Co2Ni5Sn (I4/mmm) by GGA-PBEsol -> density 9.616 g/cc, ⟨d_NN⟩ 2.450 angstrom, lattice parameter along the a axis 3.579 angstrom, cell parameter along the c axis 14.29 angstrom, average nearest-neighbor distance at the 12-coordinate Co site 2.466 angstrom
Ti5W (Amm2) by LDA -> D(E) averaged from about 0.2 eV below to about 0.2 eV above E_F 1.465 states/eV per atom
RuScZn5 (P4/mmm), (001) in-plane biaxial strain of +1.2% by HSE -> mean atomic volume 17 Å3/atom
Ti2Te (C2/m) by r²SCAN -> mean atomic volume 21 Å3/atom
Y2Si2Se7 (C2/m) by GGA-PBEsol -> formation energy per atom -0.9 eV atom⁻¹
BrCr2ITe2 (Pmm2), in the ferromagnetic phase by r2SCAN+rVV10 -> formation energy per atom -0.7 eV atom⁻¹
CoFeNi10Pd4 (C2/m), uniaxially strained by +0.5% along [010] by HSE -> net spin moment 0.9 μB per atom
CMgZn (P4222) by GGA-PBEsol -> hole effective mass (harmonic mean over directions) 0.174 m₀, median of the optical transition energies 3.992 eV, total energy with respect to the F-43m-ordered phase 84.03 meV/atom
AgBiZn (C2/m), (010) in-plane biaxial strain of +1.2% by HSE -> D(E) averaged from about 0.2 eV below to about 0.2 eV above E_F 0.210 states/eV per atom, ΔE vs. the undeformed cell 1.290 meV/atom, average of the two in-plane principal stresses (tension taken as positive) 0.776 GPa
Co3Ru3TaTi (P-4m2) by WC -> D(E) averaged from about 0.2 eV below to about 0.2 eV above E_F 1.223 states/eV per atom
FeTa2Zn (P4/mmm) by MACE-MPA-0 (machine-learned potential) (remark: without LO-TO splitting) -> highest optical phonon frequency at Γ 171 cm-1
AlB4N3P2 (Fmm2) by r2SCAN+rVV10 (remark: doubtful) -> hole effective mass (harmonic mean over directions) 0.751 m₀
Cs2La2Se3Te (P3m1), (11-20) in-plane biaxial strain of +3% by HSE -> calculated lowest direct bandgap 2.686 eV, hole effective mass (harmonic mean over directions) 0.657 m₀, ΔE vs. the undeformed cell 12.06 meV/atom, average of the two in-plane principal stresses (tension taken as positive) 1.675 GPa
ordered W0.5Mo0.5S2 (Pmmn) by rev-vdW-DF2 -> mean atomic volume 18 Å3/atom
CoGeSi (Pnma), uniaxially strained by +2% along [010] by GGA-PBEsol -> mean atomic volume 14 Å3/atom
HfPtRhZn (I-4m2) by LDA (remark: doubtful: it includes the strain energy of another functional's geometry) -> formation energy per atom -0.9 eV atom⁻¹
AlCuOSe (P4/nmm) by TPSS -> D(E) averaged from about 0.2 eV below to about 0.2 eV above E_F 0.227 states/eV per atom
Li5BiO5 (C2/m) by r2SCANh -> calculated E_g 3.0 eV
WC-type CTa by HSE -> mean atomic volume 11 Å3/atom [measured: CTa (Fm-3m): volume 11.04 Å³/atom (diffraction)]
RhSbS (Pmn21) by BEEF-vdW (remark: without LO-TO splitting) -> highest optical phonon frequency at Γ 314 cm-1
HfTa2AlC4 (P1), P1 order with 58% unlike pairs by PET-MAD-S 1.6 (machine-learned potential) -> mean atomic volume 11 Å3/atom
CTa2Zr (Cmmm) by HSE (remark: doubtful: it includes the strain energy of another functional's geometry) -> formation energy per atom -0.5 eV atom⁻¹
B2InN3 (P-6m2) by rVV10 -> mean atomic volume 12 Å3/atom
BiCoRh2 (I4/mmm), 120° spin-spiral state by r²SCAN -> D(E) averaged from about 0.4 eV below to about 0.4 eV above E_F 0.460 states/eV per atom, largest local magnetic moment (spin contribution) 2.080 Bohr magnetons, energy relative to the state initialized with parallel spins 83.95 meV per Co atom